DFT results

Calculations on orthorhombic ordered W0.25Mo0.75 in Cmmm with PBE yield a volume of 16 Å³/atom.

Experimentally, Cu (Fm-3m) has a volume of 11.81 Å³/atom (diffraction). With PET-MAD-S 1.6 (machine-learned potential), we obtain for fcc Cu a volume of 11 Å³/atom.

As measured, AuCd3 (P63cm) has a volume of 20.38 Å³/atom (diffraction). Calculations on AuCd3 in Pm-3m with PBEsol yield a volume of 19 Å³/atom.

Experiment gives HgSe (F-43m) a volume of 28.15 Å³/atom (diffraction). With PBE+D4, we obtain for zinc-blende HgSe in F-43m a volume of 30 Å³/atom.

Calculations on trigonal ordered CdS0.5Se0.5 in P3m1 with PBEsol yield a volume of 26 Å³/atom.

Calculations on HfPtSe3Te in Pm with r2SCAN+D3(BJ) yield a volume of 24 Å³/atom.

Calculations on anti-CdI2-type Ti2O with PBE yield a volume of 12 Å³/atom.

Calculations on Ge3Si in Cm with PET-OMAD-S (machine-learned potential) yield a volume of 22 Å³/atom.

With PBE, we obtain for trigonal HfZr3V2Re6 in P3m1 a volume of 17 Å³/atom.

With PBEsol, we obtain for tetragonal Ru2HgSi in P4/mmm a volume of 14 Å³/atom.

Measurements on SiO2 (P41212) find a volume of 14.11 Å³/atom (10 K, diffraction). Calculations on alpha-cristobalite SiO2 in P41212 with MACE-MPA-0 (machine-learned potential) yield a volume of 16 Å³/atom.

Calculations on trigonal SnGe2SeTe2 in P3m1 with PBE yield a volume of 28 Å³/atom.

With PET-OMAD-S+D3(BJ) (machine-learned potential), we obtain for rhombohedral ordered AlP0.5As0.5 in R3m a volume of 21 Å³/atom.

As measured, InGaO3 (P63/mmc) has a volume of 11.42 Å³/atom (diffraction). With PBEsol, we obtain for hexagonal InGaO3 in P63/mmc a volume of 12 Å³/atom.

With PBE, we obtain for chalcopyrite-type ZnSnSb2 a volume of 33 Å³/atom.

Calculations on cubic ordered Na0.75Li0.25Cl in Pm-3m with PBE yield a volume of 22 Å³/atom.

With PBEsol, we obtain for monoclinic ordered Si1.5Ge0.5C in P21 a volume of 13 Å³/atom.

Calculations on Mg2YLu3 in C2 with PET-MAD-S 1.6 (machine-learned potential) yield a volume of 27 Å³/atom.

When LiNbO3 (R3c) is measured, the volume is 10.62 Å³/atom (293 K, diffraction). With PBEsol, we obtain for rhombohedral LiNbO3 in R3c a volume of 10 Å³/atom.

With GFN1-xTB (tight binding), we obtain for monoclinic ordered Si0.5Sn0.125Ge0.375 in Pm a volume of 24 Å³/atom.

Calculations on trigonal TaZrCN in P3m1 with SevenNet-l3i5 (machine-learned potential) yield a volume of 12 Å³/atom.

Calculations on Tl2BiSbSe4 in C2/m with PBEsol yield a volume of 28 Å³/atom.

With MACE-MPA-0+D3(BJ) (machine-learned potential), we obtain for trigonal In2GaP3 in P3m1 a volume of 24 Å³/atom.

With rev-vdW-DF2, we obtain for 2H-WTe2 in P63/mmc a volume of 26 Å³/atom.